DFT results

DFT-HSE06 gives the lead titanium niobium oxide Pb₈Ti₇NbO₂₄ (Pm3̄m) a volume of 12.2 Å³ per atom.
DFT-r2SCAN gives the zirconium palladium arsenide ZrPd₇As₂ (I4/mmm) a volume of 16.5 Å³ per atom.
DFT-r2SCAN predicts that Bi₃CuGe₆O₁₈ (P1) has a volume of 14.8 Å³ per atom.
DFT-r2SCAN predicts that the calcium gallium tin nitride Ca₂GaSnN (P2₁/m) has a volume of 22.4 Å³ per atom.
r2SCAN+rVV10 predicts that EuBiO₂Br₂ (P4mm) has a volume of 20.4 Å³ per atom.
HSE06+D3 gives (NH₄)₈(TeBr₆)₃(TeIBr₅) (P4mm) a volume of 17.6 Å³ per atom.
In experiments on HgAl2S4 (I-4), the volume is 22.07 Å³/atom (diffraction). DFT-HSE06 gives HgAl2S4 (I-4) a volume of 22.8 Å³ per atom.
DFT-r2SCAN gives the hafnium titanium nitride Hf₂TiN (P6₃/mmc) a volume of 16.2 Å³ per atom.
r2SCAN+rVV10 predicts that intermetallic LaRh₄Bi₁₂ (Im3̄) has a volume of 27.1 Å³ per atom.
Experimentally, Al4C3 (R-3m) has a volume of 11.42 Å³/atom (diffraction). DFT-r2SCAN gives rhombohedral aluminum carbide a volume of 11.4 Å³ per atom.
Experimentally, Sr(C3HO4N4)2·4H2O (C2/c) has a volume of 10.32 Å³/atom (296 K, diffraction). r2SCAN+rVV10 gives Sr(C3HO4N4)2·4H2O (C2/c) a volume of 9.7 Å³ per atom.
Experimentally, In4Te3 (Pnnm) has a volume of 31.62 Å³/atom (diffraction). HSEsol gives In₄Te₃ (tetraindium tritelluride) (Pnnm) a volume of 31.3 Å³ per atom.
DFT-r2SCAN gives intermetallic LiSr₈ (I4/mmm) a volume of 52.4 Å³ per atom.
DFT-r2SCAN gives La2HgO4 (C2/m) a volume of 17.7 Å³ per atom.
When La4O4Se3 (Amm2) is measured, the volume is 21.02 Å³/atom (298 K, diffraction). DFT-HSE06 gives La4O4Se3 (Amm2) a volume of 21.1 Å³ per atom.
HSEsol gives RuIn₃₂As₇P₂₄ (P1) a volume of 25.4 Å³ per atom.
r2SCAN+rVV10 predicts that ordered CdSe₀.₅S₀.₅ (P3m1) has a volume of 26.7 Å³ per atom.
When Ta (P-421m) is measured, the volume is 18.44 Å³/atom (295 K, diffraction). DFT-PBEsol predicts that β-tantalum (P4₂/mnm) has a volume of 18.1 Å³ per atom.
When AgAlSe2 (I-42d) is measured, the volume is 23.83 Å³/atom (diffraction). HSE06+D3 gives chalcopyrite silver aluminum selenide (I4̄2d) a volume of 23.7 Å³ per atom.
DFT-r2SCAN gives the yttrium aluminum ruthenium oxide Y₂₄Al₇RuO₄₈ (P1) a volume of 13.1 Å³ per atom.
DFT-r2SCAN predicts that intermetallic La₃₁Ti (Pm3̄m) (no spin) has a volume of 36.0 Å³ per atom.
DFT-r2SCAN gives Hf2Rh3In2 (Pn-3m) a volume of 18.6 Å³ per atom.
In experiments on Al (Fm-3m), the volume is 16.41 Å³/atom (diffraction). DFT-r2SCAN gives Al (aluminum) a volume of 16.0 Å³ per atom.
DFT-r2SCAN predicts that the zirconium titanium nitride Zr₅TiN₆ (P6₃/mcm) has a volume of 11.7 Å³ per atom.